Calculated properties

DFT-r2SCAN gives Si₄GeC₃ (P4̄3m, cubic) a volume per atom of 13 Å3/atom.
Experiment gives Ga3Pt2 (P-3m1) a volume of 15.95 Å³/atom (diffraction). DFT-PBEsol gives Ga₃Pt₂ (P3̄m1, trigonal) a volume per atom of 16 Å3/atom.